Computed values

compound  space group  system  method  remark  magnetic moment per atom [μ_B/atom]  observed
Mo2 Se6 V1  C2/m, monoclinic  -  TASK  -  0.09  -
Co1 Zn3  I4/mmm, tetragonal  on the lattice of CoNi3  GGA-PBEsol  -  0.00  -
Fe2 Pd3 Pt3  Fmmm, orthorhombic  -  HSE06  -  0.00  -
O6 Sc2 Ti1 V1  R3, rhombohedral  -  vdW-DF-cx+U  not the ground state  0.30  -
Hf1 Na1 Te4 Ti1  Cm, monoclinic  on the lattice of NaCrHfTe4  LDA  -  0.09  -
Fe1 Ni1 Pt2  P4/mmm, tetragonal  -1.5% biaxial strain in the (001) plane  rMS-RPBEl  -  1.25  -
Al4 Cu5 Ni1  P3m1, trigonal  -  GGA-PBEsol  -  0.02  -
C15 HoAl2  -  -  WC  not the ground state  1.20  saturation moment per atom 2.973 μB (single crystal, 4 K, SQUID magnetometry)